Computed values

- CdCl2 in R-3m, no. 166: DFT-PBE formation energy -1.14 eV per atom; vs experimental value: formation enthalpy -391.5 kJ/mol, or -1.353 eV/atom (C19, 298.15 K)
- monoclinic B2S3 in P2_1/c, no. 14: SCAN cell parameter a 4.097 angstrom, unit-cell parameter b 10.771 angstrom, length of lattice vector c 18.973 angstrom, ∠(a, c) 97.16 deg
- Na2ZnGe2Se6 in I4/mcm: MS2 average volume per atom 26.1 Å³ per atom; vs experimental value: volume 25.62 Å³/atom (293 K, diffraction)
- pyrite-type NiSe2: LAK spin moment at the Ni site 1.43 Bohr magnetons
- Cs2PdSe8 in I4_1/acd, no. 142: LAK average volume per atom 35.7 Å³ per atom
- α-CsCl in Pm-3m: DFT (LDA) ωTO(Γ) 111 cm^-1; vs experimental value: zone-centre TO phonon 99 cm⁻¹ (infrared reflectivity oscillator fit)
- CaC2-type LuC2 in I4/mmm, no. 139: rVV10 average volume per atom 13.1 Å³ per atom
- demicheleite-(Cl) (BiSCl) in Pnma: revTPSS average volume per atom 26.9 Å³ per atom; vs experimental value: volume 25.79 Å³/atom (diffraction)
- HfAu2 in I4/mmm, no. 139: vdW-DF-cx net magnetic moment μ 0.00 μ_B/atom
- orthorhombic PdGe: DFT-HSE06 cell parameter a 5.770 angstrom, unit-cell parameter b 3.559 angstrom, length of lattice vector c 6.232 angstrom; vs experimental value: a = 5.782, b = 3.481, c = 6.259 Å (diffraction, on the paper's own axes)
- CaMgSi in Pnma, no. 62: optB86b-vdW average volume per atom 22.5 Å³ per atom; vs experimental value: volume 22.93 Å³/atom (296 K, diffraction)
- perovskite RbCoF3: AM05 (remark: the same as without the splitting, since it is a metal in AM05) highest Γ-point phonon frequency including LO-TO splitting 356 cm^-1
- CoP in Pnma: BLYP cell parameter a 5.176 angstrom, unit-cell parameter b 3.344 angstrom, length of lattice vector c 5.673 angstrom; vs experimental value: a = 5.6 Å (oP8, on the paper's own axes)
- Ag7PbP3S12 in P2_1/c, no. 14: DFT-PBEsol formation energy -0.23 eV per atom
- AlB2-type MgB2 in P6/mmm, no. 191: DFT-HSE06 average volume per atom 9.5 Å³ per atom; vs experimental value: volume 9.68 Å³/atom (diffraction)
- La10OSe14 in I4_1/acd, no. 142: rVV10 cell parameter a 16.116 angstrom, length of lattice vector c 21.358 angstrom; vs experimental value: a = 15.92, c = 21.065 Å (293 K, diffraction)